First-principles data

crystal, symmetry, system, functional, remark, total magnetic moment per atom [Bohr magnetons per atom], experimental value
CuO6V2(100) surface, No. 2, 13.8 Å film, LDA+U, -, 0.11, -
NiAs-type CrSb, P63/mmc, "(10-10) surface, 10.4 Å film", LDA, -, 1.48, -
Ru, -, "(0001)-oriented film, about 13 Å thick, with Fe for the outermost Ru", LDA, -, 0.82, -
CuF4Na2, No. 14, -, PBEsol, -, 0.14, -
La3Mg, -, "(111)-oriented film, about 9 Å thick, with Ti for the outermost La", PBEsol, -, 0.70, -
CoNiPt(110) surface, No. 107, 9.3 Å film, r2SCAN, -, 1.03, -
BFe(001) surface, No. 62, 4.0 Å film, PBEsol, -, 0.98, -
NiPd(11-20) surface, No. 166, 6.6 Å film, PBE, -, 0.54, -
CrSiTeS2, -, sheet, rSCAN, not the ground state, 0.60, -
Mn2PtNi, Cmmm, -, revPBE, -, 2.14, -
Sr3MgIrO6, R-3c, -, LDA, -, 0.07, -
MnP, -, "(100)-oriented film, about 8 Å thick, with Te for the outermost P", PBEsol, -, 1.12, -
full-Heusler GeMnRh2, -, -, r2SCAN, -, 1.25, saturation moment per atom = 1.155 μB (saturation magnetisation)
Al2Co(11-20) surface, No. 164, 6.9 Å film, BLYP, -, 0.29, -
Ni2In-type CoGeMn(11-20) surface, -, 6.1 Å film, PBEsol, -, 1.27, -
PdPt, -, "(101)-oriented film, about 14 Å thick ({111} on the underlying cubic axes), with Co for the outermost Pt", PBEsol, -, 0.56, -
Co3Fe2Ni3Pd, No. 157, -, LDA, -, 1.35, -
AsCrFe(001) surface, No. 129, 11.7 Å film, PBEsol, doubtful, 0.27, -
O4TaV(100) surface, No. 65, 6.6 Å film, PBE, -, 0.31, -
Fe3Ni(010) surface, No. 65, 3.9 Å film, WC, -, 2.25, -
Au2Ti(110) surface, No. 139, 12.1 Å film, LDA, -, 0.00, -
FePd(10-10) surface, No. 166, 6.3 Å film, PBE, -, 1.67, -
Pt2Ni3, C2/m, -, PBE, -, 0.57, -
TiVO4, Cmmm, "(010) surface, 13.0 Å film", RPBE, -, 0.17, -
ordered CoI1.5Cl0.5, -, two-dimensional (2D) nanosheet, optB86b-vdW, -, 0.94, -
Cu2MnS4Si, No. 31, -, r2SCAN, -, 0.62, -
Hf2Se6V, -, two-dimensional (2D) nanosheet, MS2, -, 0.14, -
CoFe2Pd, No. 123, -, BLYP, -, 1.92, -
Mn2Fe3, Immm, "(001) surface, 6.3 Å film", PBE, doubtful, 0.68, -
CaMnSi(100) surface, No. 129, 9.8 Å film, LDA, -, 0.65, -
FeCo5, Cm, -, PBEsol, -, 1.69, -
Fe, -, "(001) film, about 10 Å thick, with Co for the outermost Fe", PBEsol, -, 2.27, -